We ran r²SCAN+rVV10 on an atomically thin sheet of Bi2ScSbTe6 and found that its computed largest eigenvalue gap in the neighborhood of the Fermi level is 1.246 eV and its computed E_gap (HOMO-LUMO) is 1.246 eV.

We ran PBEsol on Al4YN5 [C2/m, No. 12] and found that its computed largest eigenvalue gap in the neighborhood of the Fermi level is 1.754 eV and its computed E_gap (HOMO-LUMO) is 1.754 eV.

When tin replacing aluminum (site 2 of 2) in Al2GaN3 [P3m1, No. 156] (substituted fraction x = 1/8) is calculated with PBE, the computed largest eigenvalue gap in the neighborhood of the Fermi level is 2.234 eV and the computed E_gap (HOMO-LUMO) is 0.000 eV. Experimentally, Al2GaN3 (alloy, P63mc) has a band gap of 4.87 eV (film, optical transmittance and reflectance).

We ran PBEsol on AlSc2N3 [C2/m, No. 12] and found that its computed largest eigenvalue gap in the neighborhood of the Fermi level is 0.376 eV and its computed E_gap (HOMO-LUMO) is 0.376 eV.

When zinc replacing gallium (next to 2 As and 2 P) in Al2Ga2As3P [Pm, No. 6] (substituted fraction x = 1/8) is calculated with PBEsol, the computed largest eigenvalue gap in the neighborhood of the Fermi level is 1.096 eV and the computed E_gap (HOMO-LUMO) is 0.000 eV.

We ran PBE on tin replacing arsenic in NbLi2AsO6 [R3, No. 146] (substituted fraction x = 1/4) and found that its computed largest eigenvalue gap in the neighborhood of the Fermi level is 2.748 eV and its computed E_gap (HOMO-LUMO) is 0.000 eV.

When silicon replacing indium in ordered In0.5Al0.5N [P3m1, No. 156] (substituted fraction x = 1/9) is calculated with PBEsol, the computed largest eigenvalue gap in the neighborhood of the Fermi level is 1.055 eV and the computed E_gap (HOMO-LUMO) is 0.000 eV. Measurements on In0.5Al0.5N (alloy, wurtzite, P63mc) find an optical gap of 2.56 eV (film, sputtered on sapphire, degenerate n-type 10^20-10^21 cm-3, Burstein-Moss shifted).

We ran LDA on Al2Ga2P3As [Amm2, No. 38] and found that its computed largest eigenvalue gap in the neighborhood of the Fermi level is 1.243 eV and its computed E_gap (HOMO-LUMO) is 1.243 eV.